DFT results

δ-hafnium nitride
functional: RPBE
density of states within about 0.2 eV of the Fermi level: 0.317 states/eV per atom
mean Fermi velocity: 10.51 10⁵ m/s
Drude plasma energy (mean over directions): 9.020 eV
resistivity times mean free path, ρλ (mean over directions): 6.694 10⁻¹⁶ Ω m²
experimental value: HfN (Fm-3m): plasma energy 8.09 eV (film, 295 K, Drude-Lorentz fit to published optical spectra)

C2VZr (space group P4/mmm)
functional: DFT (r2SCAN)
density of states within about 0.2 eV of the Fermi level: 0.469 states/eV per atom
mean Fermi velocity: 4.117 10⁵ m/s
shear modulus (Hill average): 180.6 GPa
Young's modulus (Hill average): 437.2 GPa
elastic constant C11: 487.0 GPa
elastic constant C12: 141.1 GPa

Al2Ge2La (space group P-3m1), +2% uniaxial strain along [0001], other dimensions held
functional: AM05
density of states within about 0.2 eV of the Fermi level: 0.370 states/eV per atom
energy relative to the unstrained cell: 3.472 meV/atom
uniaxial stress, positive in tension: 2.315 GPa

NiRuSi2Ti (space group I-4m2)
functional: LAK
density of states within about 0.2 eV of the Fermi level: 0.516 states/eV per atom

rock-salt scandium nitride (space group Fm-3m), +1.5% biaxial strain in the (001) plane
functional: PW91
density of states within about 0.2 eV of the Fermi level: 0.020 states/eV per atom
energy relative to the unstrained cell: 6.370 meV/atom
mean in-plane stress, positive in tension: 5.972 GPa

hcp magnesium, at 2 GPa
functional: DFT (r2SCAN)
density of states within about 0.2 eV of the Fermi level: 0.357 states/eV per atom
mean Fermi velocity: 9.929 10⁵ m/s
Drude plasma energy (mean over directions): 7.317 eV
Drude plasma energy (in the basal plane): 7.160 eV
Drude plasma energy (along c): 7.620 eV
resistivity times mean free path, ρλ (mean over directions): 10.49 10⁻¹⁶ Ω m²

3R-calcium disilicide, +2.4% uniaxial strain along [1-100]
functional: DFT (r2SCAN)
density of states within about 0.2 eV of the Fermi level: 0.190 states/eV per atom
mean Fermi velocity: 4.185 10⁵ m/s
Drude plasma energy (mean over directions): 2.189 eV
resistivity times mean free path, ρλ (mean over directions): 49.33 10⁻¹⁶ Ω m²
energy relative to the unstrained cell: 4.750 meV/atom
uniaxial stress, positive in tension: 2.913 GPa

AgAl3 (space group P4/mmm)
functional: DFT (r2SCAN)
density of states within about 0.2 eV of the Fermi level: 0.284 states/eV per atom
mean Fermi velocity: 11.78 10⁵ m/s
shear modulus (Hill average): 47.46 GPa
Young's modulus (Hill average): 122.5 GPa
elastic constant C11: 186.4 GPa
elastic constant C12: 57.14 GPa

titanium disilicide (TiSi2) (space group Fm-3m)
functional: DFT (LDA)
density of states within about 0.2 eV of the Fermi level: 1.073 states/eV per atom
mean Fermi velocity: 3.654 10⁵ m/s
energy relative to the Fddd structure: 751.7 meV/atom

rock-salt tantalum carbide (space group Fm-3m), +0.8% biaxial strain in the (001) plane
functional: DFT (LDA)
density of states within about 0.2 eV of the Fermi level: 0.317 states/eV per atom
mean Fermi velocity: 9.506 10⁵ m/s
Drude plasma energy (mean over directions): 8.249 eV
Drude plasma energy (in the basal plane): 8.248 eV
Drude plasma energy (along c): 8.252 eV
resistivity times mean free path, ρλ (mean over directions): 6.946 10⁻¹⁶ Ω m²
experimental value: unstrained TaC (Fm-3m): plasma energy 7.9 eV (fit to optical phase data)

rock-salt silicon carbide
functional: DFT (LDA)
density of states within about 0.2 eV of the Fermi level: 0.138 states/eV per atom

rock-salt niobium carbide (space group Fm-3m)
functional: DFT (LDA)
density of states within about 0.2 eV of the Fermi level: 0.360 states/eV per atom
mean Fermi velocity: 8.200 10⁵ m/s
Drude plasma energy (mean over directions): 7.556 eV
resistivity times mean free path, ρλ (mean over directions): 7.084 10⁻¹⁶ Ω m²

rock-salt lanthanum phosphide, +1.5% uniaxial strain along [001]
functional: DFT (PBE)
density of states within about 0.2 eV of the Fermi level: 0.101 states/eV per atom

Ag2Lu (space group I4/mmm)
functional: DFT (PBE)
density of states within about 0.2 eV of the Fermi level: 0.377 states/eV per atom
mean Fermi velocity: 6.392 10⁵ m/s

lithium (Li) (space group Im-3m), -3% biaxial strain in the (001) plane
functional: DFT (PBEsol)
density of states within about 0.2 eV of the Fermi level: 0.487 states/eV per atom
mean Fermi velocity: 8.246 10⁵ m/s
Drude plasma energy (mean over directions): 6.713 eV
Drude plasma energy (in the basal plane): 6.726 eV
Drude plasma energy (along c): 6.686 eV
resistivity times mean free path, ρλ (mean over directions): 9.382 10⁻¹⁶ Ω m²
experimental value: unstrained Li (Im-3m): plasma energy 6.4 eV (by fitting optical data), plasma energy 6.4 eV (Drude fit to optical data)

L12 Pt3Sn (space group Pm-3m), at 3 GPa
functional: DFT (LDA)
density of states within about 0.2 eV of the Fermi level: 0.294 states/eV per atom
mean Fermi velocity: 3.210 10⁵ m/s